Lu3O8 [P-62m] was studied in GGA-PBEsol, where its average volume per atom equals 13.9 Å3/atom. Within r2SCAN+D3(BJ)-ATM+SOC, C6H6In2F2S4 [P-1] (at 1 GPa) is found to have an average volume per atom of 14.0 Å3/atom. Within PET-OMAD-S (machine-learned potential), SrCa2In2As4 [P1] (Cm order) is found to have an average volume per atom of 27.6 Å3/atom. Measurements on Ti (P63/mmc) find a volume of 17.66 Å³/atom (diffraction). Within DFT-LDA, omega-phase titanium is found to have an average volume per atom of 15.9 Å3/atom. ordered AlP0.4Sb0.6 [Imm2] was studied in GGA-PBEsol, where its average volume per atom equals 25.4 Å3/atom. When unstrained Na4O5Te (P-1) is measured, the volume is 11.88 Å³/atom (diffraction). Na4O5Te [I4] (+1% (110) biaxial strain) was studied in GGA-PBEsol, where its average volume per atom equals 13.1 Å3/atom. Pt3RhSi4Sr2 [P-4m2] was studied in AM05, where its average volume per atom equals 17.6 Å3/atom. In experiments on Ba4O9Ta2 (P63/m), the volume is 17.83 Å³/atom (diffraction). 6H-Ba4O9Ta2 [P63/m] was studied in GGA-PBEsol, where its average volume per atom equals 17.4 Å3/atom. Cd2SSnTe2 [Imm2] was studied in GGA-PBEsol, where its average volume per atom equals 25.9 Å3/atom. ordered Sn0.125Si0.875C [R3m] (+1% (0001) biaxial strain) was studied in GGA-PBEsol, where its average volume per atom equals 11.2 Å3/atom. When SiC (R3m) is measured, the volume is 10.34 Å³/atom (51-layer polytype, diffraction). 51R-SiC [R3m] was studied in Tersoff (force field), where its average volume per atom equals 10.1 Å3/atom. AlAsIn4Sb4 [R3m] was studied in MACE-MPA-0 (machine-learned potential), where its average volume per atom equals 33.5 Å3/atom. Within r²SCAN, Cr4TaW4 [I4/mmm] is found to have an average volume per atom of 14.2 Å3/atom. In the lab, C6H4BCl3N2Se (C2/m) shows a volume of 14.43 Å³/atom (296 K, diffraction). C6H4BCl3N2Se [C2/m] was studied in rVV10, where its average volume per atom equals 14.0 Å3/atom. Experiment gives unstrained SiS2 (Ibam) a volume of 24.65 Å³/atom (diffraction). Within PBEsol+D3, orthorhombic SiS2 [Ibam] (-1.5% biaxial strain in the (010) plane) (remark: doubtful: it relaxed to a cell whose proportions differ from the given one's by over 8%) is found to have an average volume per atom of 22.5 Å3/atom. ordered Sc4.5Al1.5N [P-3m1] (+1.5% (0001) biaxial strain) was studied in MACE-MPA-0 (machine-learned potential), where its average volume per atom equals 19.2 Å3/atom.